Benchmark for C3H13CaO11P (P21)

Volume
- calculated, r2SCAN+rVV10: 8.99 Å³/atom
- measured: 9.31 Å³/atom (85 K, diffraction)